Cs2SrHgF6 (Fm-3m) by DFT (r2SCAN) => average volume per atom 20.4 Å3/atom
orthorhombic silicon diphosphide (Pbam) by DFT (r2SCAN) => average volume per atom 22.0 Å3/atom [experiment: SiP2 (Pa-3): volume 15.28 Å³/atom (diffraction)]
LaPtAl2Si (I4mm) by DFT-PBE => average volume per atom 19.7 Å3/atom
Ta4VC5 (I4/mmm) by DFT (r2SCAN) => average volume per atom 10.8 Å3/atom
CaNi2Si2 (I4/mmm) by DFT-PBE => average volume per atom 15.4 Å3/atom
Na2PdH4 (I4/mmm) by DFT-PBE => average volume per atom 13.5 Å3/atom
Gd3Ni3Bi4 (I-43d) by DFT (r2SCAN) => average volume per atom 22.9 Å3/atom
CeSn4As5 (R-3m) by DFT (r2SCAN) => average volume per atom 25.0 Å3/atom
Mn2AsTe (I4/mmm) by r2SCAN+rVV10 => average volume per atom 25.9 Å3/atom
Cs12S5F2 (Cmmm) by DFT-PBE => average volume per atom 43.3 Å3/atom
Ba5Te3I4 (C2/m) by DFT (r2SCAN) => average volume per atom 48.4 Å3/atom
TaMnCo2As2 (P-4m2) by DFT-PBE => average volume per atom 15.1 Å3/atom
Cs2MgSnO4 (I-4) by DFT (r2SCAN) => average volume per atom 20.0 Å3/atom
K2TaNbSe6 (Cm) by r2SCAN+rVV10 => average volume per atom 27.2 Å3/atom
brucite-type CaO2H2 by DFT-PBE => average volume per atom 11.4 Å3/atom [experiment: volume 10.96 Å³/atom (diffraction)]
Cu2AlS2Cl (I-4m2) by r2SCAN+rVV10 => average volume per atom 18.4 Å3/atom
Ta3Ir13 (P4/mmm) by DFT-PBE => average volume per atom 15.0 Å3/atom
ScPt2In (I4/mmm) by DFT (r2SCAN) => average volume per atom 17.5 Å3/atom
NaHfTaWO8 (I-4) by DFT (r2SCAN) => average volume per atom 11.4 Å3/atom
K2Nb3Cl9 (C2/m) by r2SCAN+rVV10 => average volume per atom 24.8 Å3/atom
calcium magnesium silicide (CaMgSi) (P4/nmm) by DFT-PBE => average volume per atom 23.4 Å3/atom [experiment: CaMgSi (Pnma): volume 22.93 Å³/atom (296 K, diffraction)]
CrMnB8 (P21212) by DFT-PBE => average volume per atom 7.3 Å3/atom
GaVMo2O6 (R3) by r2SCAN+U+rVV10 => average volume per atom 10.9 Å3/atom
In2Cr6Se5S7 (Imm2) by DFT (r2SCAN) => average volume per atom 21.6 Å3/atom